tetragonal Ag₂HgSiTe₄ (100) surface (I4̄2m, tetragonal), 15.7 Å thin film
functional: rev-vdW-DF2
ionization energy: 5.37 eV

rutile CrO₂ (001) surface (P4₂/mnm, tetragonal), 5.8 Å thin film
functional: WC
ionization energy: 6.10 eV

monoclinic Ge₂SSe (P2₁/m, monoclinic), sheet, 1-layer-thick film
functional: HSE06@PBE
ionization energy: 4.82 eV
measured: Ge2SSe (alloy, Pnma): ionisation energy 5.6 eV (XPS)

monoclinic LuGaO₃ (001) surface (C2/m, monoclinic), 11.9 Å thin film
functional: DFT (PBEsol)
ionization energy: 6.48 eV

zinc-blende SnC (110) surface, 7.1 Å film with H-terminated surfaces
functional: HSE06@PBE
ionization energy: 5.03 eV

monoclinic Mg₄ZnO₅ (110) surface (C2/m, monoclinic), 11.3 Å thin film
functional: DFT (PBEsol)
ionization energy: 5.09 eV

trigonal Hg₂SSe (112̄0) surface (P3m1, trigonal), 6.4 Å thin film
functional: DFT-LDA
ionization energy: 5.88 eV

trigonal MgCd₂Te₃ (112̄0) surface (P3m1, trigonal), 9.3 Å thin film
functional: WC
ionization energy: 5.53 eV

orthorhombic Sr₃As₄ (010) surface (Fdd2, orthorhombic), 4.4 Å thin film
functional: rev-vdW-DF2
ionization energy: 3.54 eV

Bi3Sb5S6Se6, sheet
functional: rVV10
remark: doubtful
ionization energy: 5.43 eV

monoclinic SiGe₂N₄ (010) surface (P2₁/m, monoclinic), 4.5 Å thin film
functional: DFT (PBEsol)
ionization energy: 6.03 eV

InAl2Sb3 (Imm2), (100) surface, 8.9 Å film
functional: DFT (PBEsol)
ionization energy: 4.80 eV